Calculated properties

CsZn₂GeP₃ (Ama2) (temperature: 300) was studied in Boltzmann equation in PET-MAD, on a structure that the potential relaxed and DFT didn't, where its orientationally averaged κph at T = 300 K from the BTE with MLIP force constants equals 7.49 W m-1 K-1, its κL along the highest-κL direction (BTE, MLIP, 300 K) equals 7.95 W m-1 K-1, its LTC in the most thermally resistive direction at 300 K from the phonon Boltzmann equation with MLIP force constants equals 6.83 W m-1 K-1, its κph anisotropy ratio (max/min, 300 K, MLFF + BTE) equals 1.16, its κL,avg (300 K, isotopically pure, BTE, MLIP) equals 7.59 W m-1 K-1 and its mean relative phonon linewidth at 300 K (BTE, machine-learning potential) equals 1.26 %.
Be6GeO8 (P-42m) (temperature: 300) was studied in Boltzmann equation in PET-MAD, on a structure that the potential relaxed and DFT didn't, where its orientationally averaged κph at T = 300 K from the BTE with MLIP force constants equals 64.44 W m-1 K-1, its κL along the highest-κL direction (BTE, MLIP, 300 K) equals 70.80 W m-1 K-1, its LTC in the most thermally resistive direction at 300 K from the phonon Boltzmann equation with MLIP force constants equals 51.71 W m-1 K-1, its κph anisotropy ratio (max/min, 300 K, MLFF + BTE) equals 1.37, its κL,avg (300 K, isotopically pure, BTE, MLIP) equals 67.87 W m-1 K-1 and its mean relative phonon linewidth at 300 K (BTE, machine-learning potential) equals 0.31 %.
Within Boltzmann equation in PET-MAD, on a structure that the potential relaxed and DFT didn't, MgAl₄As₄Se (I4̄) (temperature: 300) is found to have an orientationally averaged κph at T = 300 K from the BTE with MLIP force constants of 26.41 W m-1 K-1, a κL along the highest-κL direction (BTE, MLIP, 300 K) of 26.79 W m-1 K-1, a LTC in the most thermally resistive direction at 300 K from the phonon Boltzmann equation with MLIP force constants of 25.64 W m-1 K-1, a κph anisotropy ratio (max/min, 300 K, MLFF + BTE) of 1.04, a κL,avg (300 K, isotopically pure, BTE, MLIP) of 26.79 W m-1 K-1 and a mean relative phonon linewidth at 300 K (BTE, machine-learning potential) of 0.62 %.
CsPuO4 (P21/c) (temperature: 300) was studied in Boltzmann equation in PET-OMat, on a structure that the potential relaxed and DFT didn't (remark: without scattering by spins), where its orientationally averaged κph at T = 300 K from the BTE with MLIP force constants equals 1.08 W m-1 K-1, its κL along the highest-κL direction (BTE, MLIP, 300 K) equals 1.50 W m-1 K-1, its LTC in the most thermally resistive direction at 300 K from the phonon Boltzmann equation with MLIP force constants equals 0.34 W m-1 K-1, its κph anisotropy ratio (max/min, 300 K, MLFF + BTE) equals 4.42, its κL,avg (300 K, isotopically pure, BTE, MLIP) equals 1.08 W m-1 K-1 and its aa component of the lattice thermal conductivity tensor at 300 K (phonon Boltzmann equation, ML interatomic potential) equals 0.34 W m-1 K-1.
ZnMnSnN3 (C222) (temperature: 300) was studied in Boltzmann equation in PET-OMat, on a structure that the potential relaxed and DFT didn't (remark: without scattering by spins), where its orientationally averaged κph at T = 300 K from the BTE with MLIP force constants equals 14.92 W m-1 K-1, its κL along the highest-κL direction (BTE, MLIP, 300 K) equals 16.73 W m-1 K-1, its LTC in the most thermally resistive direction at 300 K from the phonon Boltzmann equation with MLIP force constants equals 12.36 W m-1 K-1, its κph anisotropy ratio (max/min, 300 K, MLFF + BTE) equals 1.35, its κL,avg (300 K, isotopically pure, BTE, MLIP) equals 15.58 W m-1 K-1 and its aa component of the lattice thermal conductivity tensor at 300 K (phonon Boltzmann equation, ML interatomic potential) equals 16.73 W m-1 K-1.
Cs₃InSb₂ (Ibam) (temperature: 300) was studied in Boltzmann equation in PET-MAD, on a structure that the potential relaxed and DFT didn't, where its orientationally averaged κph at T = 300 K from the BTE with MLIP force constants equals 0.39 W m-1 K-1, its κL along the highest-κL direction (BTE, MLIP, 300 K) equals 0.53 W m-1 K-1, its LTC in the most thermally resistive direction at 300 K from the phonon Boltzmann equation with MLIP force constants equals 0.27 W m-1 K-1, its κph anisotropy ratio (max/min, 300 K, MLFF + BTE) equals 1.99, its κL,avg (300 K, isotopically pure, BTE, MLIP) equals 0.39 W m-1 K-1 and its mean relative phonon linewidth at 300 K (BTE, machine-learning potential) equals 3.80 %.
Ca₂Pt₃O₈ (R3̄m) (temperature: 300) was studied in Boltzmann equation in PET-MAD, on a structure that the potential relaxed and DFT didn't, where its orientationally averaged κph at T = 300 K from the BTE with MLIP force constants equals 21.83 W m-1 K-1, its κL along the highest-κL direction (BTE, MLIP, 300 K) equals 26.04 W m-1 K-1, its LTC in the most thermally resistive direction at 300 K from the phonon Boltzmann equation with MLIP force constants equals 13.40 W m-1 K-1, its κph anisotropy ratio (max/min, 300 K, MLFF + BTE) equals 1.94, its κL,avg (300 K, isotopically pure, BTE, MLIP) equals 22.05 W m-1 K-1 and its mean relative phonon linewidth at 300 K (BTE, machine-learning potential) equals 0.78 %.
ZnPt₃O₇ (Pmn2₁) (temperature: 300) was studied in Boltzmann equation in PET-MAD, on a structure that the potential relaxed and DFT didn't, where its orientationally averaged κph at T = 300 K from the BTE with MLIP force constants equals 23.68 W m-1 K-1, its κL along the highest-κL direction (BTE, MLIP, 300 K) equals 49.76 W m-1 K-1, its LTC in the most thermally resistive direction at 300 K from the phonon Boltzmann equation with MLIP force constants equals 10.09 W m-1 K-1, its κph anisotropy ratio (max/min, 300 K, MLFF + BTE) equals 4.93, its κL,avg (300 K, isotopically pure, BTE, MLIP) equals 24.21 W m-1 K-1 and its mean relative phonon linewidth at 300 K (BTE, machine-learning potential) equals 0.60 %.
HoS₂ (P1̄) (temperature: 300) was studied in Boltzmann equation in PET-OMat, on a structure that the potential relaxed and DFT didn't, where its orientationally averaged κph at T = 300 K from the BTE with MLIP force constants equals 3.25 W m-1 K-1, its κL along the highest-κL direction (BTE, MLIP, 300 K) equals 4.27 W m-1 K-1, its LTC in the most thermally resistive direction at 300 K from the phonon Boltzmann equation with MLIP force constants equals 1.82 W m-1 K-1, its κph anisotropy ratio (max/min, 300 K, MLFF + BTE) equals 2.35, its κL,avg (300 K, isotopically pure, BTE, MLIP) equals 3.27 W m-1 K-1 and its mean relative phonon linewidth at 300 K (BTE, machine-learning potential) equals 2.75 %.
Within Boltzmann equation in PET-OMat, on a structure that the potential relaxed and DFT didn't, AlTiSiO5 (Pnma) (temperature: 300) (remark: without scattering by spins) is found to have an orientationally averaged κph at T = 300 K from the BTE with MLIP force constants of 7.03 W m-1 K-1, a κL along the highest-κL direction (BTE, MLIP, 300 K) of 8.72 W m-1 K-1, a LTC in the most thermally resistive direction at 300 K from the phonon Boltzmann equation with MLIP force constants of 5.65 W m-1 K-1, a κph anisotropy ratio (max/min, 300 K, MLFF + BTE) of 1.54, a κL,avg (300 K, isotopically pure, BTE, MLIP) of 7.06 W m-1 K-1 and an aa component of the lattice thermal conductivity tensor at 300 K (phonon Boltzmann equation, ML interatomic potential) of 5.65 W m-1 K-1.
Within Boltzmann equation in PET-MAD, on a structure that the potential relaxed and DFT didn't, ZnGa₂HfN₄ (Pmn2₁) (temperature: 300) is found to have an orientationally averaged κph at T = 300 K from the BTE with MLIP force constants of 41.18 W m-1 K-1, a κL along the highest-κL direction (BTE, MLIP, 300 K) of 44.72 W m-1 K-1, a LTC in the most thermally resistive direction at 300 K from the phonon Boltzmann equation with MLIP force constants of 39.39 W m-1 K-1, a κph anisotropy ratio (max/min, 300 K, MLFF + BTE) of 1.14, a κL,avg (300 K, isotopically pure, BTE, MLIP) of 43.84 W m-1 K-1 and a mean relative phonon linewidth at 300 K (BTE, machine-learning potential) of 0.43 %.
LiAgIn2Te4 (I-4) (temperature: 300) was studied in Boltzmann equation in PET-MAD, on a structure that the potential relaxed and DFT didn't, where its orientationally averaged κph at T = 300 K from the BTE with MLIP force constants equals 2.74 W m-1 K-1, its κL along the highest-κL direction (BTE, MLIP, 300 K) equals 2.76 W m-1 K-1, its LTC in the most thermally resistive direction at 300 K from the phonon Boltzmann equation with MLIP force constants equals 2.71 W m-1 K-1, its κph anisotropy ratio (max/min, 300 K, MLFF + BTE) equals 1.02, its κL,avg (300 K, isotopically pure, BTE, MLIP) equals 2.76 W m-1 K-1 and its mean relative phonon linewidth at 300 K (BTE, machine-learning potential) equals 2.14 %.
VOF (Pnma) (temperature: 300) was studied in Boltzmann equation in PET-OMat, on a structure that the potential relaxed and DFT didn't, where its orientationally averaged κph at T = 300 K from the BTE with MLIP force constants equals 12.64 W m-1 K-1, its κL along the highest-κL direction (BTE, MLIP, 300 K) equals 23.00 W m-1 K-1, its LTC in the most thermally resistive direction at 300 K from the phonon Boltzmann equation with MLIP force constants equals 6.36 W m-1 K-1, its κph anisotropy ratio (max/min, 300 K, MLFF + BTE) equals 3.62, its κL,avg (300 K, isotopically pure, BTE, MLIP) equals 12.64 W m-1 K-1 and its mean relative phonon linewidth at 300 K (BTE, machine-learning potential) equals 1.62 %.
Within Boltzmann equation in PET-MAD, on a structure that the potential relaxed and DFT didn't, NaAuO₂ (C2/m) (temperature: 300) is found to have an orientationally averaged κph at T = 300 K from the BTE with MLIP force constants of 15.66 W m-1 K-1, a κL along the highest-κL direction (BTE, MLIP, 300 K) of 37.98 W m-1 K-1, a LTC in the most thermally resistive direction at 300 K from the phonon Boltzmann equation with MLIP force constants of 3.24 W m-1 K-1, a κph anisotropy ratio (max/min, 300 K, MLFF + BTE) of 11.73, a κL,avg (300 K, isotopically pure, BTE, MLIP) of 15.68 W m-1 K-1 and a mean relative phonon linewidth at 300 K (BTE, machine-learning potential) of 2.84 %.
NaLiCuAsSe2S2 (C2) (temperature: 300) was studied in Boltzmann equation in PET-MAD, on a structure that the potential relaxed and DFT didn't, where its orientationally averaged κph at T = 300 K from the BTE with MLIP force constants equals 1.50 W m-1 K-1, its κL along the highest-κL direction (BTE, MLIP, 300 K) equals 1.87 W m-1 K-1, its LTC in the most thermally resistive direction at 300 K from the phonon Boltzmann equation with MLIP force constants equals 1.20 W m-1 K-1, its κph anisotropy ratio (max/min, 300 K, MLFF + BTE) equals 1.56, its κL,avg (300 K, isotopically pure, BTE, MLIP) equals 1.51 W m-1 K-1 and its mean relative phonon linewidth at 300 K (BTE, machine-learning potential) equals 4.43 %.
Within Boltzmann equation in PET-OMat, on a structure that the potential relaxed and DFT didn't, AgSrDyS₃ (Pnma) (temperature: 300) is found to have an orientationally averaged κph at T = 300 K from the BTE with MLIP force constants of 0.92 W m-1 K-1, a κL along the highest-κL direction (BTE, MLIP, 300 K) of 1.60 W m-1 K-1, a LTC in the most thermally resistive direction at 300 K from the phonon Boltzmann equation with MLIP force constants of 0.57 W m-1 K-1, a κph anisotropy ratio (max/min, 300 K, MLFF + BTE) of 2.80, a κL,avg (300 K, isotopically pure, BTE, MLIP) of 0.92 W m-1 K-1 and a mean relative phonon linewidth at 300 K (BTE, machine-learning potential) of 4.80 %.
Within Boltzmann equation in PET-MAD, on a structure that the potential relaxed and DFT didn't, BaZn₂P₂ (P3̄m1) (temperature: 300) is found to have an orientationally averaged κph at T = 300 K from the BTE with MLIP force constants of 6.75 W m-1 K-1, a κL along the highest-κL direction (BTE, MLIP, 300 K) of 6.75 W m-1 K-1, a LTC in the most thermally resistive direction at 300 K from the phonon Boltzmann equation with MLIP force constants of 6.75 W m-1 K-1, a κph anisotropy ratio (max/min, 300 K, MLFF + BTE) of 1.00, a κL,avg (300 K, isotopically pure, BTE, MLIP) of 6.97 W m-1 K-1 and a mean relative phonon linewidth at 300 K (BTE, machine-learning potential) of 2.02 %.
Within Boltzmann equation in PET-OMat, on a structure that the potential relaxed and DFT didn't, Ti2Pt2SnSi (I-42d) (temperature: 300) is found to have an orientationally averaged κph at T = 300 K from the BTE with MLIP force constants of 14.44 W m-1 K-1, a κL along the highest-κL direction (BTE, MLIP, 300 K) of 14.84 W m-1 K-1, a LTC in the most thermally resistive direction at 300 K from the phonon Boltzmann equation with MLIP force constants of 13.64 W m-1 K-1, a κph anisotropy ratio (max/min, 300 K, MLFF + BTE) of 1.09, a κL,avg (300 K, isotopically pure, BTE, MLIP) of 14.73 W m-1 K-1 and a mean relative phonon linewidth at 300 K (BTE, machine-learning potential) of 0.51 %.
K₅TlCd₂Ga₂Se₈ (P2₁) (temperature: 300) was studied in Boltzmann equation in PET-MAD, on a structure that the potential relaxed and DFT didn't, where its orientationally averaged κph at T = 300 K from the BTE with MLIP force constants equals 0.24 W m-1 K-1, its κL along the highest-κL direction (BTE, MLIP, 300 K) equals 0.32 W m-1 K-1, its LTC in the most thermally resistive direction at 300 K from the phonon Boltzmann equation with MLIP force constants equals 0.19 W m-1 K-1, its κph anisotropy ratio (max/min, 300 K, MLFF + BTE) equals 1.67, its κL,avg (300 K, isotopically pure, BTE, MLIP) equals 0.25 W m-1 K-1 and its mean relative phonon linewidth at 300 K (BTE, machine-learning potential) equals 7.79 %.
Within Boltzmann equation in PET-MAD, on a structure that the potential relaxed and DFT didn't, CuGaS₂ (I4̄2d) (temperature: 300) is found to have an orientationally averaged κph at T = 300 K from the BTE with MLIP force constants of 7.61 W m-1 K-1, a κL along the highest-κL direction (BTE, MLIP, 300 K) of 7.68 W m-1 K-1, a LTC in the most thermally resistive direction at 300 K from the phonon Boltzmann equation with MLIP force constants of 7.58 W m-1 K-1, a κph anisotropy ratio (max/min, 300 K, MLFF + BTE) of 1.01, a κL,avg (300 K, isotopically pure, BTE, MLIP) of 7.65 W m-1 K-1 and a mean relative phonon linewidth at 300 K (BTE, machine-learning potential) of 3.17 %. Experiment gives it a thermal conductivity of 9.3 W/(m K) (295 K).
YAlO₃ (P6₃cm) (temperature: 300, grain: 20) was studied in Boltzmann equation in PET-MAD, on a structure that the potential relaxed and DFT didn't, where its orientationally averaged κph at T = 300 K from the BTE with MLIP force constants equals 8.63 W m-1 K-1, its κL along the highest-κL direction (BTE, MLIP, 300 K) equals 11.38 W m-1 K-1, its LTC in the most thermally resistive direction at 300 K from the phonon Boltzmann equation with MLIP force constants equals 7.25 W m-1 K-1, its κph anisotropy ratio (max/min, 300 K, MLFF + BTE) equals 1.57, its κL,avg (300 K, isotopically pure, BTE, MLIP) equals 8.70 W m-1 K-1 and its mean relative phonon linewidth at 300 K (BTE, machine-learning potential) equals 2.45 %. In experiments on YAlO3 (orthorhombic, Pnma), the thermal conductivity is 11 W/(m K) (single crystal, 300 K, undoped).
Within Boltzmann equation in PET-MAD, on a structure that the potential relaxed and DFT didn't, LaMg₂NbN₄ (P3₁21) (temperature: 300) is found to have an orientationally averaged κph at T = 300 K from the BTE with MLIP force constants of 2.42 W m-1 K-1, a κL along the highest-κL direction (BTE, MLIP, 300 K) of 2.91 W m-1 K-1, a LTC in the most thermally resistive direction at 300 K from the phonon Boltzmann equation with MLIP force constants of 2.17 W m-1 K-1, a κph anisotropy ratio (max/min, 300 K, MLFF + BTE) of 1.34, a κL,avg (300 K, isotopically pure, BTE, MLIP) of 2.45 W m-1 K-1 and a mean relative phonon linewidth at 300 K (BTE, machine-learning potential) of 2.45 %.
Within Boltzmann equation in PET-MAD, on a structure that the potential relaxed and DFT didn't, Mg₃N₂ (Ia3̄) (temperature: 300) is found to have an orientationally averaged κph at T = 300 K from the BTE with MLIP force constants of 14.12 W m-1 K-1, a κL along the highest-κL direction (BTE, MLIP, 300 K) of 14.12 W m-1 K-1, a LTC in the most thermally resistive direction at 300 K from the phonon Boltzmann equation with MLIP force constants of 14.12 W m-1 K-1, a κph anisotropy ratio (max/min, 300 K, MLFF + BTE) of 1.00, a κL,avg (300 K, isotopically pure, BTE, MLIP) of 14.43 W m-1 K-1 and a mean relative phonon linewidth at 300 K (BTE, machine-learning potential) of 1.15 %.
Within Boltzmann equation in PET-MAD, on a structure that the potential relaxed and DFT didn't, ZnGeN₂ (I4̄2d) (temperature: 300, grain: 20) is found to have an orientationally averaged κph at T = 300 K from the BTE with MLIP force constants of 64.07 W m-1 K-1, a κL along the highest-κL direction (BTE, MLIP, 300 K) of 67.31 W m-1 K-1, a LTC in the most thermally resistive direction at 300 K from the phonon Boltzmann equation with MLIP force constants of 62.45 W m-1 K-1, a κph anisotropy ratio (max/min, 300 K, MLFF + BTE) of 1.08, a κL,avg (300 K, isotopically pure, BTE, MLIP) of 70.63 W m-1 K-1 and a mean relative phonon linewidth at 300 K (BTE, machine-learning potential) of 0.62 %.